Formula & Symmetry & Case & Theory & Remark & Result & experiment \\
\hline
leiteite (zinc metaarsenite) & - & - & HSE06 & - & computed energy band gap 4.86 eV & - \\
Ge$_2$SiAs$_3$ & C2/m & - & r2SCAN+rVV10 & - & mass per unit volume 4.74 g/cc; formation energy with respect to competing phases 3 meV/atom; cohesive energy of the solid 3.76 eV per atom & - \\
tungsten hemiboride (W$_2$B) & I4/mcm & (001) surface plane & the study of adsorption in HSE06 (starting from r2SCAN's structures) & - & DFT-HSE06 adsorption energy of atomic hydrogen -0.94 eV; DFT-HSE06 adsorption energy of atomic nitrogen -2.32 eV; HSE06 adsorption energy of H relative to that of N 1.39 eV & - \\
1T-niobium(IV) telluride & P$\bar{3}$m1 & - & vdW-DF3-opt2 & - & cell volume per atom 26.3 A^3/atom & NbTe2 (C2/m): volume 26.20 Å³/atom (diffraction) \\
Hf2AgN & Cmcm & - & HSE06 & - & computed energy band gap 0.00 eV & - \\
TiZrN$_2$ & P4/mmm & - & r2SCAN & - & mass per unit volume 6.35 g/cc; formation energy with respect to competing phases 87 meV/atom; cohesive energy of the solid 6.85 eV per atom; total DOS at the Fermi energy 0.41 per eV per atom & - \\
CuGdS$_2$ & P2$_1$/c & - & r2SCAN+rVV10 & the magnetic order is undecided & max. atomic moment 6.97 μB; μ$_{0M}$ 0.00 T; energy of the lowest non-ferromagnetic order relative to the ferromagnetic state -1 meV per magnetic atom & - \\
PrPO4 & I41/amd & (100) surface & r2SCAN & - & surface energy γ 0.69 J/m^2 & - \\